Calculated properties

Compound, Space group, Case, Method, Remark, Result, measured
tetragonal Ca4Mg4SnGe3, "I4mm, tetragonal", -, r²SCAN, -, formation enthalpy -0.6 eV atom⁻¹, -
monoclinic K5AuBr4, "C2/m, monoclinic", in the unit cell of K5AuCl4, GGA-PBEsol, without LO-TO splitting, highest-frequency Γ mode without LO–TO splitting 158 cm^-1, -
orthorhombic TaIr, "Pnma, orthorhombic", -, r²SCAN, -, resistivity ρ at 300 K 53 μΩ·cm, -
monoclinic Sc2InGaN4, "P2/m, monoclinic", "+2.4% biaxial strain parallel to (001), zero out-of-plane strain", GGA-PBEsol, -, calculated E_gap 1.4 eV, -
triclinic Y4Se5S, "P-1, triclinic", -, GGA-PBEsol, -, ε(0) 19, -
hexagonal TiN, "P63/mmc, hexagonal", -, r²SCAN, -, mean density of states in a window of roughly ±0.4 eV centred on EF 0.439 states/eV per atom, -
trigonal Hf2Ta3MoC6, "P-3m1, trigonal", -, GGA-PBEsol, -, K0 313 GPa, -
monoclinic Pb4ZnCuO6, "C2/m, monoclinic", in the unit cell of Ba4ZnCuO6, SevenNet-l3i5 (machine-learned potential), -, lowest zone-center optical phonon frequency (negative if imaginary) -182.5 cm^-1, -
cubic MgAuSn, "F-43m, cubic", in the unit cell of MgCuSn, r2SCAN+SOC, -, calculated E_gap 0.0 eV, -
hexagonal CdTi4SnC2, "P-6m2, hexagonal", -, GGA-PBEsol, -, K0 137 GPa, -
orthorhombic Pt2AlGe, "Pmc21, orthorhombic", -, GGA-PBEsol, -, polycrystalline transverse sound velocity 2.165 km s⁻¹; ΘD (elastic) 288.5 K, -
rhombohedral Y2ZnNi3, "R-3m, rhombohedral", -, GGA-PBEsol, without LO-TO splitting, highest-frequency Γ mode without LO–TO splitting 261 cm^-1, -
cubic Ca3CdF8, "Pm-3m, cubic", -, r²SCAN, -, highest Γ-point phonon frequency of the simulation cell 403.0 cm^-1; mixing enthalpy with respect to Fm-3m CaF2 and Fm-3m CdF2 1.888 meV/atom, -
rhombohedral In3GaSe6, "R3, rhombohedral", -, r²SCAN, -, mean density of states in a window of roughly ±0.2 eV centred on EF 0.129 states/eV per atom, -
cubic Mn6Zn2CN, "Fm-3m, cubic", -, MACE-MPA-0 (machine-learned potential), -, cell volume per atom 12 Å3/atom, -
cubic Ba2ScTaO6, "Fm-3m, cubic", in the unit cell of Ba2FeTaO6, r²SCAN, without LO-TO splitting, highest-frequency Γ mode without LO–TO splitting 862 cm^-1, -
tetragonal Pd4Au4Ge, "I4/mmm, tetragonal", -, HSE12s, -, calculated E_gap 0.0 eV, -
BaMoO4, I41/a, on the lattice of PbMoO4, HSE06+BSE, -, binding energy of the lowest Q = 0 exciton 1.701 eV; optical gap (lowest bright exciton) 4.084 eV; refractive index n at 589 nm with electron-hole interaction 2.029, -
PbV2O6, C2/m, -, HSE, -, formation enthalpy -2.2 eV atom⁻¹, PbV2O6 (Pnma): formation enthalpy -1842 kJ/mol (room-temperature solution calorimetry)
orthorhombic V4MoW3, "Fmmm, orthorhombic", -, HSEsol, -, calculated E_gap 0.0 eV, -
trigonal Ta2C, "P-31m, trigonal", -, r²SCAN, -, calculated density 15.01 g/cc; mean NN distance 2.179 Å; lattice constant a 5.405 Å; c-axis lattice parameter 4.905 Å; mean distance between the tantalum site and the 3 closest atoms 2.182 Å, "TaC0.50 (alloy, β (hexagonal Ta2C)): density 15.05 g/cm³"
cubic Fr2KYCl6, "Fm-3m, cubic", -, r²SCAN, without LO-TO splitting, highest-frequency Γ mode without LO–TO splitting 284 cm^-1, -
hexagonal LiAgRuH6, "P-6m2, hexagonal", -, HSEsol+SOC, -, calculated E_gap 0.0 eV, -
Sn2PbC, I-42d, -, SG4, -, formation enthalpy 0.7 eV atom⁻¹, -